{"compound": "monoclinic Pt3Pd5Ge8", "space_group": "Pm, No. 6", "system": "-0.5% (100) biaxial strain", "method": "GGA-PBE", "longest Pd bond length in the first coordination shell [angstrom]": 3.031, "out-of-plane strain ε⊥ for the (100) orientation [%]": 0.582}
{"compound": "WMoSe4", "system": "two-dimensional crystal", "method": "revTPSS", "VBM depth below vacuum [eV]": 5.27}
{"compound": "rhombohedral GaAlP2", "space_group": "R3m, No. 160", "system": "+3.6% (0001) biaxial strain", "method": "GFN1-xTB (tight binding)", "volume [Å³ per atom]": 23.1}
{"compound": "27R-silicon carbide", "system": "+1.2% (0001) biaxial strain", "experiment": "unstrained SiC (α, hexagonal, P63mc): hole mass 1 m_e", "method": "GGA-PBEsol", "hole conductivity effective mass (directional harmonic mean) [m_0]": 0.618, "strain energy [meV atom⁻¹]": 5.350, "⟨σ∥⟩ (tension positive) [GPa]": 6.821}
{"compound": "CuPt-ordered InGaAs2", "system": "biaxially strained by +3.6% in the (0001) plane, cell otherwise fixed", "experiment": "Ga0.5In0.5As (alloy): band gap 0.8 eV (polycrystal, 100 K, direct, n = 5e16 to 2.5e18 cm-3, photoconductivity)", "method": "PBE0", "remark": "doubtful: the run may have ended in a false, metastable or unconverged electronic or spin state", "computed band gap [eV]": 0.85}
{"compound": "monoclinic Hg4SSe2Te", "space_group": "Cm, No. 8", "method": "PET-OMAD-S (machine-learned potential)", "Voigt–Reuss–Hill shear modulus [GPa]": 12.69, "VRH Young's modulus [GPa]": 34.99, "ν (Hill average)": 0.378, "longitudinal acoustic velocity (polycrystalline average) [km/s]": 2.857, "vt (polycrystal) [km/s]": 1.264, "Debye temperature derived from elastic moduli [K]": 137.8}
{"compound": "beta-silver telluride", "space_group": "P2_1/c, No. 14", "system": "-4.5% (010) biaxial strain", "experiment": "Ag2Te (P21/c): band gap 0.03 eV (p-type sample, from transport analysis assuming acoustic phonon scattering (r = 0))", "method": "r²SCAN", "computed band gap [eV]": 0.00}
{"compound": "ZrNbCN", "space_group": "P4mm", "system": "P4mm order with 33% unlike pairs", "method": "r²SCAN+D3(BJ)-ATM", "computed band gap [eV]": 0.00}
{"compound": "rhombohedral bismuth ferrite", "system": "+1.2% (0001) biaxial strain", "experiment": "unstrained BiFeO3 (rhombohedral R3c): density 8.33 g/cm³ (powder, X-ray density, XRD Rietveld); unstrained BiFeO3 (rhombohedrally distorted perovskite, R3c): a = 5.578, c = 13.868 Å (hexagonal setting)", "method": "GGA-PBEsol", "unit-cell edge length a [angstrom]": 5.612, "lattice parameter c [angstrom]": 13.50, "ρ [g cm⁻³]": 8.468, "mean nearest-neighbor separation [angstrom]": 2.017, "distance from iron to the closest atom in its first coordination shell [angstrom]": 1.946, "longest Fe bond length in the first coordination shell [angstrom]": 2.124}
{"compound": "Ba2BiNbO6", "space_group": "Amm2", "experiment": "Ba2BiNbO6 (double perovskite, R-3): smallest direct gap 3.24 eV (film, UV-vis transmission and reflection)", "method": "r²SCAN+rVV10", "computed direct band gap [eV]": 0.921}
{"compound": "tetragonal Ga4AlAs5", "space_group": "I-4m2, No. 119", "method": "GFN1-xTB (tight binding)", "Debye temperature derived from elastic moduli [K]": 279.0}
{"compound": "triclinic Ca2MgH4Bi2O10", "space_group": "P-1, No. 2", "method": "LDA", "remark": "doubtful", "hole conductivity effective mass (directional harmonic mean) [m_0]": 3.590}
{"compound": "tetragonal Pb2SeTe", "space_group": "P-4m2, No. 115", "method": "GGA-PBE", "remark": "without LO-TO splitting", "top zone-centre optical mode [1/cm]": 117}
{"compound": "InBPAs", "space_group": "P3m1", "method": "GGA-PBE", "ρ [g cm⁻³]": 5.173, "mean nearest-neighbor separation [angstrom]": 2.186, "unit-cell edge length a [angstrom]": 3.192, "average of the 4 shortest interatomic distances from the B site [angstrom]": 1.982}
{"compound": "orthorhombic RbMnF5", "space_group": "Pmc2_1, No. 26", "method": "PBE+U", "unit-cell edge length a [angstrom]": 5.435, "b lattice parameter [angstrom]": 7.861, "lattice parameter c [angstrom]": 10.91}
{"compound": "cubic perovskite SrVO3", "system": "FM spin arrangement", "method": "GGA-PBE", "E_form [eV/atom]": -2.74}
{"compound": "tetragonal Cs3HI2", "space_group": "P4/mmm, No. 123", "method": "PBE+D3(BJ)", "remark": "doubtful: the cell is unstable against strain in DFT", "elastic stiffness constant C11 [GPa]": 15.41, "elastic stiffness constant C12 [GPa]": 9.70, "elastic stiffness constant C13 [GPa]": -0.03, "elastic stiffness constant C33 [GPa]": 9.73, "elastic stiffness constant C44 [GPa]": -6.28}
{"compound": "WMoO6", "space_group": "P4cc", "method": "SevenNet-0 (machine-learned potential)", "remark": "without LO-TO splitting", "top zone-centre optical mode [1/cm]": 1031}
{"compound": "trigonal GaAl5P6", "space_group": "P3m1, No. 156", "method": "LDA", "computed direct band gap [eV]": 2.123}
{"compound": "CuZnO2", "space_group": "P3m1", "method": "SevenNet-l3i5 (machine-learned potential)", "K0 [GPa]": 110}
{"compound": "orthorhombic GaAl2P3", "space_group": "C222, No. 21", "method": "PET-OMAD-S (machine-learned potential)", "volume [Å³ per atom]": 20.4}
{"compound": "cubic TmAg2In", "space_group": "Fm-3m, No. 225", "method": "PW91", "D(E) averaged from about 0.2 eV below to about 0.2 eV above EF [states/eV per atom]": 3.410, "⟨vF⟩ [10⁵ m/s]": 1.029, "spin polarization near EF [%]": -86.37, "largest atomic spin magnetic moment [Bohr magnetons]": 1.326}
{"compound": "monoclinic CeBrCl2", "space_group": "Pm, No. 6", "method": "GGA-PBEsol", "volume [Å³ per atom]": 26.4}
{"compound": "trigonal Al2PAs", "space_group": "P3m1, No. 156", "method": "PET-OMAD-S (machine-learned potential)", "minimum optical phonon frequency ω_min at the Γ point (imaginary modes negative) [1/cm]": 79.57}